Calculated properties

Within DFT (r2SCAN), ZrTaSiGe (space group Pmm2, no. 25) is found to have a density of 8.898 g/cm³, a mean distance to the nearest neighbour of 2.662 Å, a lattice constant a of 3.737 Å, a lattice constant b of 7.663 Å, a lattice constant c of 4.860 Å and a mean distance from the Ta site to its 12 nearest neighbours of 2.920 Å.
In2Ga3P2As3 (space group Imm2, no. 44) (at 2 GPa) was studied in DFT (PBEsol), where its lattice constant a equals 4.005 Å, its lattice constant b equals 4.026 Å, its lattice constant c equals 28.60 Å, its density equals 5.226 g/cm³, its mean distance to the nearest neighbour equals 2.426 Å and its shortest distance from Ga to its first shell of neighbours equals 2.373 Å.
Within DFT (PBEsol), Fe5Pt2Ni3 (space group P2/m, no. 10) (at 8 GPa) is found to have a net moment of 1.6 μB per atom.
LiMg6GaO8 (space group P4/mmm) (+2% uniaxial strain along [110]) was studied in DFT (PBE) (remark: without LO-TO splitting), where its top optical phonon equals 646 cm⁻¹.
Within DFT (PBE), VNi3N (space group Pm-3m, no. 221) (remark: doubtful) is found to have a density of states within about 0.2 eV of the Fermi level of 1.106 states/eV per atom and a spin polarisation near the Fermi level of 16.66 %.
Within DFT (PBEsol), CsLiTa2O6 (space group Fm-3m) is found to have a mean electron mass of 0.39 electron masses.
Within GW (G₀W₀@LDA), zinc-blende BeS (space group F-43m) (-2% uniaxial strain along [001]) is found to have a calculated smallest direct gap of 7.172 eV.
Within DFT (r2SCAN), Pb2BiTaO6 (space group Fm-3m, no. 225) is found to have an energy of formation of -1.7 eV per atom.
CuBiH4 (space group Cmmm, no. 65) (at 4 GPa) was studied in DFT (LDA), where its density of states within about 0.2 eV of the Fermi level equals 0.225 states/eV per atom.
TiO2 (anatase) was studied in GLLB-SC, where its calculated smallest direct gap equals 4.504 eV. Experimentally, it has a smallest direct gap of 3.5 eV (anatase).
PbSi3 (space group P-4m2, no. 115) was studied in DFT (PBEsol), where its density of states within about 0.2 eV of the Fermi level equals 0.067 states/eV per atom.
Within PBE+D3(BJ), hexagonal GaTe is found to have a volume of 30 Å³ per atom. When GaTe (C2/m) is measured, the volume is 29.94 Å³/atom (diffraction).
NbWTi2O8 (space group Cm) (+1% biaxial strain in the (001) plane, other dimensions held) was studied in DFT (r2SCAN), where its density of states within about 0.4 eV of the Fermi level equals 0.158 states/eV per atom, its energy relative to the unstrained cell equals 3.625 meV/atom and its mean in-plane stress, positive in tension equals 4.561 GPa.
FeMn (space group Pm-3m, no. 221) (at 10 GPa) was studied in PET-OMat-S (machine-learned potential), where its volume equals 11 Å³ per atom.
Within DFT (PBEsol), α-LiFeO2-type LiInO2 (-2.4% biaxial strain in the (001) plane) is found to have a hole mass (harmonic mean over directions) of 0.928 m_e, an energy relative to the unstrained cell of 9.195 meV/atom and a mean in-plane stress, positive in tension of -5.518 GPa.
Within PBE+D3(BJ), Sb4Se3SI4 (space group Pm, no. 6) (+2% uniaxial strain along [100], other dimensions held) is found to have a hole mass (harmonic mean over directions) of 1.061 m_e, an energy relative to the unstrained cell of 1.110 meV/atom and a uniaxial stress, positive in tension of 0.608 GPa.
Within non-SCC DFTB (tight binding), SiC (space group P-6m2, no. 187) is found to have an energy relative to the P3m1 structure of 1312 meV/atom.
RbLaSn2O6 (space group I-42m, no. 121) was studied in DFT (PBEsol), where its density equals 6.866 g/cm³, its mean distance to the nearest neighbour equals 2.182 Å, its lattice constant a equals 5.696 Å, its lattice constant c equals 8.317 Å and its mean distance from the Rb site to its 20 nearest neighbours equals 3.153 Å.
MgCoGeO4 (space group Pnma, no. 62) was studied in PBE+U, where its lattice constant a equals 10.37 Å, its lattice constant b equals 6.121 Å and its lattice constant c equals 4.984 Å.
Within DFT (PBE), CoNi3Si4 (space group Pm, no. 6) (+3% uniaxial strain along [010], other dimensions held) (remark: doubtful) is found to have an energy relative to the unstrained cell of 5.620 meV/atom.
Be3ZnO3Te (space group Pm, no. 6) was studied in DFT (PBE) (remark: doubtful: it includes the strain energy of another functional's geometry), where its energy of formation equals -1.6 eV per atom.
Within rev-vdW-DF2, WHfS4 (space group P-3m1, no. 164) (on the lattice of WMoS4) is found to have a density of states within about 0.4 eV of the Fermi level of 0.166 states/eV per atom.
CaAg2CrF7 (space group Ima2, no. 46) was studied in PBE+U, where its energy of formation equals -2.7 eV per atom.
Within TPSS, WMoGeSi3 (space group Amm2, no. 38) is found to have a density of states within about 0.2 eV of the Fermi level of 0.090 states/eV per atom.